A thin (110)-oriented layer of Zr₂AsN (about 8 Å thick ({100} on the underlying cubic axes), with C for the outermost As) was studied in AM05, where its work function Φ equals 2.66 eV.
Within r2SCAN meta-GGA, a (10-10)-oriented Mg₃Ru₂PtSn₃ surface in P-62m (12.9 Å film) is found to have a work function Φ of 4.10 eV.
Within r²SCAN+SOC, the (110) surface of LaYAg2 in Fm-3m (5.2 Å film) is found to have a work function Φ of 2.96 eV.
A (001) film of ZrPdIn2 (about 10 Å thick (on the ordered crystal's own axes), with Al for the outermost In) was studied in DFT (PBEsol), where its work function Φ equals 4.16 eV.
A sheet of CoPt3Se8 in R-3m (1 layer) was studied in SG4, where its work function Φ equals 5.33 eV.
Within r2SCAN meta-GGA, a (001)-oriented Pt₃Sn₂ surface in Pnma (8.8 Å film) is found to have a work function Φ of 4.92 eV.
a (100)-oriented Rb₂NiAs₂ surface in Cmcm (10.2 Å film) was studied in BEEF-vdW, where its work function Φ equals 2.95 eV.
a (110)-oriented Ba₃SrCa₂ surface in P4/mmm (13.2 Å film) was studied in HSE06 hybrid DFT, where its work function Φ equals 2.34 eV.
Within vdW-DF2, a (110)-oriented Co₂PtNiAl₂ surface in P4mm (7.9 Å film) is found to have a work function Φ of 5.16 eV.
a (10-10)-oriented Ir₇Rh₂ surface in P-31m (8.1 Å film) was studied in BEEF-vdW, where its work function Φ equals 5.08 eV.
Within TM, a (110)-oriented Y₄AuAl₃ surface in P4/mmm (10.1 Å film) is found to have a work function Φ of 3.46 eV.
a (110)-oriented BaSr₄Ca surface in P4/mmm (6.7 Å film) was studied in r²SCAN+SOC (remark: doubtful: the cells may differ in a second way, such as a distortion that only some of them made, so their differences needn't come from the stated change), where its work function Φ equals 2.51 eV.
The (111) surface of Mg6Ga2N in Fm-3m (14.9 Å film) was studied in r²SCAN+D3(BJ)+SOC, where its work function Φ equals 3.95 eV.
a (110)-oriented CrIr₅ surface in P4/mmm (5.7 Å film) was studied in EV93, where its work function Φ equals 4.55 eV.
Within DFT-LDA, the (100) surface of HfRuPtSi2 in I-4m2 (7.9 Å film) is found to have a work function Φ of 4.92 eV.
Within HSE06 hybrid DFT, a (101)-oriented YPdAs₂ surface in P4/nmm (11.1 Å film) is found to have a work function Φ of 4.61 eV.
Within DFT (PBEsol), a thin (100)-oriented layer of Mg₂ScSn₃ (about 9 Å thick ({110} on the underlying tetragonal axes)) is found to have a work function Φ of 3.90 eV.
Within vdW-DF3-opt1, a (001)-oriented Ca₅Pt₂ surface in C2/c (11.2 Å film) is found to have a work function Φ of 3.09 eV.
The (001) surface of Y2C in Fd-3m (12.8 Å film) was studied in r²SCAN+SOC, where its work function Φ equals 2.83 eV. In the lab, Y2C (R-3m) shows a work function of 2.9 eV (polycrystal, photoelectron spectroscopy).
a (0001)-oriented Mg₃Ag₂Ga₄Al₂ surface in P-3m1 (12.2 Å film) was studied in vdW-DF-cx, where its work function Φ equals 3.96 eV.
a (110)-oriented Cs₂WBr₆ surface in Fm-3m (11.2 Å film) was studied in mBEEF, where its work function Φ equals 4.64 eV.
a (110)-oriented TaPd₂Zn surface in P4/mmm (4.0 Å film) was studied in HSE06 hybrid DFT (remark: doubtful: the k-mesh, or the interpolation on it, may be too coarse), where its work function Φ equals 4.31 eV.
A thin (10-10)-oriented layer of Y₆GaAs₂ (about 14 Å thick (on the ordered crystal's own axes), with Sc for the outermost Y) was studied in HSE06 hybrid DFT, where its work function Φ equals 2.89 eV.
A thin (0001)-oriented layer of CoNi₃Cu₂ (about 12 Å thick) was studied in HSE06 hybrid DFT (remark: doubtful: the run may have ended in a false, metastable or unconverged electronic or spin state), where its work function Φ equals 5.33 eV.